Crystal	Symmetry	System	Functional	Remark	WF [eV]	expt.
Ge1 Ni1 Pt1 Si1 (110) surface	Pmm2	d_slab = 9.5 Å	DFT (PBEsol)	-	4.88	-
trigonal Te (0001) surface	P3_121	d_slab = 7.9 Å	SCAN	-	4.71	Te (P3121): work function 4.7 eV (polycrystal, preferred literature value)
NiMn	R-3m	(10-10) surface, 6.3 Å film	r2SCAN meta-GGA	doubtful	4.77	-
Ge1 Sn2 Te6	-	isolated sheet	r2SCAN meta-GGA	-	5.28	-
Al2AsSb	R3m	(11-20) surface, 6.2 Å film	WC	doubtful	4.98	-
C	R-3m	sheet, 3 layers	revTPSS	-	4.19	C (P63/mmc): work function 4.8 eV (film, 7 layers, Kelvin probe force microscopy in ultra-high vacuum)
Al1 N1 (110) surface	Fm-3m	d_slab = 4.3 Å	DFT (PBEsol)	-	4.42	Al1 N1 (P63mc): work function 4.7 eV
As2 Ga1 In2 N1 (100) surface	I-4m2	d_slab = 8.0 Å	DFT (PBE)	-	4.57	-
delafossite CuInO2 (10-10) surface	-	d_slab = 3.8 Å	SCAN	-	5.62	-
Co (110) surface	Fm-3m	d_slab = 13.7 Å	DFT (PBE)	-	4.42	Co (fcc, Fm-3m): work function 5 eV
Bi2 Ca1 Mg2	-	(11-20) thin film, ~10 Å thick, outermost Bi replaced by N	DFT-LDA	-	2.99	-
Y2Ni2Ge	-	(100) film, about 8 Å thick (on the ordered crystal's own axes), with Cu for the outermost Ni	r2SCAN meta-GGA	-	3.70	-
Pt (001) surface	Fm-3m	d_slab = 3.9 Å	DFT (PBEsol)	-	5.87	Pt (Fm-3m): work function 5.65 eV (thermionic)
Al2 Ge2 S5	P-3m1	isolated sheet, 2-layer slab	rev-vdW-DF2	doubtful	5.54	-
Ca2 Ge1 Sn1	-	(010) thin film, film thickness ~9 Å, plane indexed on the ordered lattice, Ba replacing the outermost Ca atoms	optB88-vdW	-	2.98	-
Ge2 Rh2 Y1 (100) surface	I4/mmm	d_slab = 8.2 Å	r²SCAN+rVV10	-	4.29	-
fcc Au (111) surface	-	d_slab = 21.6 Å	DFT (PBE)	-	5.18	work function 5.3 eV (single crystal, (111) face)
Ir1 Si2 Ti1 (010) surface	P2_1/m	d_slab = 4.0 Å	DFT (PBEsol)	-	4.93	-
InCu3O2	R-3m	(0001) surface, 16.2 Å film	r2SCAN meta-GGA	-	4.54	-
Co1 Lu1 Se1 Te1 (11-20) surface	P3m1	d_slab = 7.5 Å	DFT-LDA	-	4.17	-
TiAl4	R-3m	(11-20) surface, 4.4 Å film	DFT (PBEsol)	-	4.01	-
TiSi	Cmmm	(010) surface, 10.5 Å film	AM05	-	3.35	-
Cr1 Li1 Ru2 (110) surface	Fm-3m	d_slab = 4.1 Å	DFT-LDA	doubtful	4.48	-
S3 Se3 Sn2 Ti1	R3	isolated sheet, 2-layer slab	PBE+D3(BJ)	doubtful	5.98	-